Simulation summary

When ZnSe (P42/mnm) is calculated with Stillinger-Weber (force field), the volume is 25.2 Å³ per atom. Experimentally, ZnSe (F-43m) has a volume of 22.55 Å³/atom (diffraction).

When CaZrAs₂O₈ (C2/m) is calculated with MACE-MPA-0 (machine-learned potential), the volume is 15.0 Å³ per atom.